First-principles data

compound & space group & functional & mean atomic volume [A^3/atom] & measured \\
\hline
lead telluride & P6$_{3}$/mmc, hexagonal & HSE03 & 35 & PbTe (Fm-3m): volume 33.60 Å³/atom (diffraction) \\